First-principles data

crystal; space group; case; functional; volume [Å³ per atom]; expt.
Cs2SeBr6 (cesium hexabromoselenate(IV)); Fm-3m; -2.4% uniaxial strain parallel to [111]; PBE+D3; 36.3; -
Sc2O3 (scandium sesquioxide); R-3c; -2% uniaxial strain parallel to [1-100]; rigid-ion Morse (force field); 11.7; unstrained Sc2O3 (Ia-3): volume = 11.96 Å³/atom (diffraction)